Task: estimate the DFT-HSE06 result for rhombohedral Li4HgP2 in #166.
Answer: calculated smallest direct band-gap energy Eg,dir 2.21 eV

Task: estimate the DFT-HSE06 result for trigonal Cs2TlGaF6 in #164.
Answer: calculated smallest direct band-gap energy Eg,dir 5.89 eV

Task: estimate the DFT-HSE06 result for orthorhombic Ni3(BO3)2 in #58.
Answer: calculated smallest direct band-gap energy Eg,dir 4.99 eV and mass density 4.87 g/cc

Q: What does DFT-r2SCAN give for rhombohedral Ba3Ir2O9 in #166?
A: The calculated smallest direct band-gap energy Eg,dir is 0.79 eV.

Q: What does DFT-HSE06 give for tetragonal LiPO3 in #122?
A: The calculated smallest direct band-gap energy Eg,dir is 7.97 eV.

Q: What does DFT-r2SCAN give for monoclinic Al3PSe3 in #6?
A: The calculated smallest direct band-gap energy Eg,dir is 1.76 eV.

Task: estimate the DFT-PBE result for ramsdellite TiO2.
Answer: calculated smallest direct band-gap energy Eg,dir 2.67 eV
Measurements on TiO2 (anatase, I41/amd) find a smallest direct gap of 3.98 eV (experiment quoted from earlier work).

Q: What does DFT-HSE06 give for tetragonal Ba2AuBi in #139?
A: The calculated smallest direct band-gap energy Eg,dir is 0.79 eV.

Q: What does r2SCAN+U give for NiMnF6 in C2/m?
A: The calculated smallest direct band-gap energy Eg,dir is 2.92 eV.

Task: estimate the DFT-HSE06 result for orthorhombic LiSrBi in #62.
Answer: calculated smallest direct band-gap energy Eg,dir 1.04 eV

Q: What does DFT-HSE06 give for Ag3AuTe2 in P-1?
A: The calculated smallest direct band-gap energy Eg,dir is 0.95 eV.
Measurements on Ag3AuTe2 (cubic petzite, I4132) find a band gap of 0.58 eV (powder, 300 K, UV-Vis-NIR diffuse reflectance).

Q: What does DFT-HSE06 give for tetragonal BaAg2GeS4 in #121?
A: The calculated smallest direct band-gap energy Eg,dir is 2.23 eV, the mass density is 4.80 g/cc and the signed distance to the hull of all other phases (positive above) is -44 meV per atom.
Measurements on BaAg2GeS4 (I-42m) find a density of 4.898 g/cm³ (tetragonal, calculated from X-ray cell).

Task: estimate the r2SCAN+rVV10 result for orthorhombic Cs2IrOCl5 in #63.
Answer: calculated smallest direct band-gap energy Eg,dir 1.62 eV

Task: estimate the DFT-HSE06 result for monoclinic FeF4 in #14.
Answer: calculated smallest direct band-gap energy Eg,dir 3.69 eV and mass density 3.00 g/cc

Q: What does DFT-HSE06 give for tetragonal ZrCrH8 in #82?
A: The calculated smallest direct band-gap energy Eg,dir is 2.60 eV.

Task: estimate the DFT-HSE06 result for monoclinic SbTeI in #12.
Answer: calculated smallest direct band-gap energy Eg,dir 1.64 eV

Q: What does DFT-r2SCAN give for SeS in C2?
A: The calculated smallest direct band-gap energy Eg,dir is 2.00 eV.

Task: estimate the DFT-HSE06 result for monoclinic Lu3InO6 in #14.
Answer: calculated smallest direct band-gap energy Eg,dir 5.35 eV and mass density 9.43 g/cc

Task: estimate the DFT-r2SCAN result for monoclinic NaGeSbO5 in #15.
Answer: calculated smallest direct band-gap energy Eg,dir 3.03 eV

Q: What does DFT-HSE06 give for rhombohedral Sr3Tm4O9 in #146 (remark: 4f levels left out)?
A: The calculated smallest direct band-gap energy Eg,dir is 5.21 eV.

Q: What does DFT-HSE06 give for monoclinic K2TeBr6 in #14?
A: The calculated smallest direct band-gap energy Eg,dir is 3.02 eV.

Task: estimate the DFT-PBE result for monoclinic Hf5V2O13 in #12.
Answer: calculated smallest direct band-gap energy Eg,dir 0.34 eV

Q: What does DFT-PBE give for trigonal Rb2CrF6 in #164?
A: The calculated smallest direct band-gap energy Eg,dir is 0.17 eV.

Q: What does DFT-r2SCAN give for orthorhombic perovskite NaNiF3?
A: The calculated smallest direct band-gap energy Eg,dir is 3.34 eV.